Simulation summary

Q: What does PET-OMAD-S+D3(BJ) (machine-learned potential) give for C₄H₆S₂ (Fdd2, orthorhombic)?
A: The average volume per atom is 11.4 Å³ per atom.

Task: estimate the HSE06+D3(BJ) result for LiCdCl3 (Cmc21) (remark: doubtful: it includes the strain energy of another functional's geometry).
Answer: ΔEf -1.55 eV per atom

When RbBiS2 (R-3m) is measured, the band gap is 1.36 eV (300 K, thermal gap).
Q: What does hybrid DFT (HSE06) give for RbBiS₂ (R3m, rhombohedral)?
A: The calculated energy gap is 1.97 eV.

Task: estimate the hybrid DFT (HSE06) result for BeCdSnO₄ (P4̄2₁m, tetragonal).
Answer: average volume per atom 12.7 Å³ per atom

Task: estimate the DFT (r2SCAN) result for UPt₄B (P6/mmm, hexagonal) ((112̄0)-plane biaxial strain: +0.5%) (remark: doubtful: the cells may be in different spin or electronic states, so their differences needn't come from the stated change).
Answer: net spin moment 0.44 μB per atom

Q: What does Tersoff (force field) give for 2H-germanium (shear strain of +3% between the [0001] and [11̄00] directions)?
A: The strain-induced change in total energy is 3.395 meV/atom and the stress in shear is 1.596 GPa.

Task: estimate the DFT (LDA) result for a sheet of InSbGeTe4.
Answer: calculated energy gap 0.33 eV

Q: What does DFT (r2SCAN) give for Mo₄MnGaSe₈ (F4̄3m, cubic) ((111)-plane biaxial strain: -2%)?
A: The net spin moment is 0.29 μB per atom.

Task: estimate the rev-vdW-DF2 result for AgNCO (Pm).
Answer: energy per atom referenced to the Cmcm atomic arrangement 56.21 meV/atom

Task: estimate the SevenNet-l3i5 (machine-learned potential) result for VCr₂AlB₄ (Pmmm, orthorhombic) (remark: without LO-TO splitting).
Answer: ω_max(Γ) 910 cm⁻¹

Task: estimate the rVV10 result for Hf₃TaS₂Te₅Se (Pm, monoclinic) ((010)-plane biaxial strain: -3%).
Answer: average volume per atom 26.6 Å³ per atom

Q: What does MVS give for sodium yttrium oxide (R3̄m, rhombohedral)?
A: The me* is 0.90 m0.